DFT results

Within DFT-PBE, Al1 Bi1 Ga1 O6 Sc1 (R3, No. 146) is found to have a directionally averaged hole effective mass (harmonic mean) of 1.879 m₀, a Hill shear modulus of 70.77 GPa, a Young's modulus (Voigt–Reuss–Hill average) of 182.4 GPa, a C11 of 287.9 GPa, a C12 of 136.5 GPa and a C13 of 70.34 GPa.
The (11-20) surface of Ag2LiCl2Br (P3m1) (3.8 Å film) was studied in LAK, where its electron affinity χ equals 3.41 eV.
sulvanite-type Cu₃TaSe₄ was studied in rSCAN, where its calculated E_g equals 1.75 eV. As measured, it has a band gap of 2.35 eV.
Within PET-OMAD-S+D3(BJ) (machine-learned potential), Cs6BiSb (P4/mmm) is found to have an atomic volume of 42.7 Å³/atom.
The (110) face of rutile SnO₂ (10.1 Å film) was studied in DFT-r2SCAN, where its calculated E_g equals 1.25 eV. Experimentally, SnO2 (P42/mnm) has a band gap of 3.7 eV (n-type).
cubic CsPbCl₃ was studied in DFT-r2SCAN, where its cell parameter a equals 5.673 Å, its crystallographic density D_x equals 4.060 g/cm3, its average nearest-neighbor distance equals 3.072 Å and its mean interatomic distance between lead and its 6 nearest neighbouring atoms equals 2.837 Å. In the lab, it shows a = 5.605 Å (perovskite, high-temperature form, above 47 C) and a density of 4.168 g/cm³ (cubic perovskite, 323 K, X-ray density).
Within DFT-PBEsol, Si_As (site 1 of 2) in ordered GaP₀.₂₅As₀.₇₅ (Amm2, No. 38) (under -1.5% of biaxial strain in the (001) plane, 1 in 12) is found to have a cell parameter a of 3.905 Å, a cell parameter along the b axis of 7.806 Å, a lattice parameter c of 11.36 Å, an average distance from the impurity site to the 4 nearest atoms of 2.374 Å and a change in cell volume per atom of 0.128 %.
Within DFT (LDA), a two-dimensional structure of 4H-SnS₂ (3 layers) (remark: doubtful) is found to have an E_vac − E_VBM of 6.73 eV. Experiment gives SnS2 (P-3m1) an ionisation energy of 6.44 eV (single crystal, 300 K, slight surface contamination, possible band bending, XPS).
Within DFT-HSE06, a (110) film of ThSiO4 (about 13 Å thick, with S for the outermost O) is found to have a calculated E_g of 3.28 eV.
A neutral H interstitial in GaInN2 (P3m1) (36-atom cell, from the pure elements) was studied in DFT-r2SCAN, where its ΔE_f equals 1.29 eV.
Neutral Va_Sb (site 2 of 3) in Bi1 Sb3 Te6 (Cm, No. 8) (30-atom cell) was studied in PBE+D3(BJ), where its mean outward relaxation of the nearest neighbours around the defect equals -0.063 Å and its greatest distance moved by any host atom equals 0.149 Å.
Within PET-OMat-S+D3(BJ) (machine-learned potential), Bi_Mo in 2H-MoSe₂ (P6₃/mmc, No. 194) (1 in 8) is found to have a ΔE_sub of 4.73 eV.
WCoAl (P3112) was studied in PET-MAD-S 1.6 (machine-learned potential), where its atomic volume equals 13.4 Å³/atom.
Neutral Ge_Sn in ordered Sn₀.₅Si₁.₅GeC (P3m1, No. 156) (32-atom cell) was studied in DFT-PBEsol (remark: doubtful), where its average DOS within approximately ±0.4 eV of the Fermi level equals 0.121 states/eV per atom.
Within DFT-r2SCAN, the (100) face of O4 Ta1 W1 (P4̄2₁m, No. 113) (5.0 Å film) is found to have an electron work function of 5.16 eV.
Within WC, a neutral As vacancy (next to 1 Al and 3 Ga) in Ga4AlAs5 (I-4) (30-atom cell) is found to have a calculated largest gap near E_F of 0.506 eV and a calculated occupied-unoccupied gap of 0.000 eV. When Al0.2Ga0.8As (alloy, F-43m) is measured, the band gap is 1.7 eV (film, host layers of quantum well solar cell).